* β-GaSe (P63/mmc, #194): DD-RSH-CAM calculated direct band gap 2.342 eV; vs measured: smallest direct gap = 1.97 eV (powder, diffuse reflectance)
* Mn3N (P6322): r2SCAN+rVV10 (remark: not the ground state) net magnetization 2.29 Bohr magnetons per atom
* Ga2BaTe4 (P4/nbm, #125): DFT-PBEsol formation energy per atom -0.77 eV per atom
* Ga5P2As2Sb (Imm2): PET-OMAD-S (machine-learned potential) (remark: without LO-TO splitting) maximum zone-center phonon frequency (no LO-TO splitting) 355 cm⁻¹
* IrLiRb2O6 (Fm-3m, #225): DFT-r2SCAN density 5.604 g/cc, average nearest-neighbor distance ⟨d_NN⟩ 2.107 Å, unit-cell parameter a 8.205 Å, average Li-site bond length (6 nearest neighbors) 2.244 Å
* MgMoCu2 (P4/mmm): RPA@r2SCAN (remark: doubtful: it includes the strain energy of another functional's geometry) formation energy per atom 0.15 eV per atom
* GeSi2N4 (Fd-3m, #227), at p = 2.5 GPa: PBEsol+D3(BJ) mean atomic volume 8.7 Å³/atom
* ZrBaO3 (R-3c, #167): DFT-PBEsol mean atomic volume 14.6 Å³/atom; vs measured: ZrBaO3 (Pm-3m): volume = 14.73 Å³/atom (diffraction)